Simulation summary

When cobalt monogermanide in #221 is calculated with rev-vdW-DF2, the DOS within ~0.2 eV of EF is 0.749 states/eV per atom, the spin polarization around the Fermi energy is -44.53 %, the maximum atom-resolved spin moment is 0.765 Bohr magnetons and the ΔE relative to P213 is 186.4 meV/atom.
When ScCuCs2Br6 in #123 is calculated with PET-OMAD-S (machine-learned potential) (remark: without LO-TO splitting), the highest-frequency Γ mode without LO–TO splitting is 254 cm^-1.
When Si3N4 (P63/m) is measured, the highest zone-centre phonon is 1047 cm⁻¹ (Raman). We ran PBE on willemite-II silicon nitride (remark: without LO-TO splitting) and found that its highest-frequency Γ mode without LO–TO splitting is 907 cm^-1.
In the lab, Al (Fm-3m) shows a volume of 16.41 Å³/atom (diffraction). We ran r2SCAN on Al in R-3m and found that its average volume per atom is 23 Å3/atom.
When ZrLa4Si2O12 in #148 (-2.4% (0001) biaxial strain) is calculated with SevenNet-l3i5+D3(BJ) (machine-learned potential), the ΔE vs. the undeformed cell is 13.07 meV/atom and the mean in-plane stress σ∥ (positive = tensile) is -7.450 GPa.
We ran PBE on Y4PO4Cl in #10 and found that its ⟨dNN⟩ (P site, 6-fold coordination) is 2.873 Å.
When HfFe2SrO6 in #146 (+3% (0001) biaxial strain) is calculated with optB88-vdW, the magnetization M is 0.0 μB per atom.
When vanadium(II) chloride in #12 (+4.5% [010]/[001] shear strain) is calculated with PET-OMat-S+D3(BJ) (machine-learned potential) (remark: doubtful: it relaxed to a cell whose proportions differ from the given one's by over 8%), the ΔE vs. the undeformed cell is 0.959 meV/atom and the shear stress is 0.350 GPa.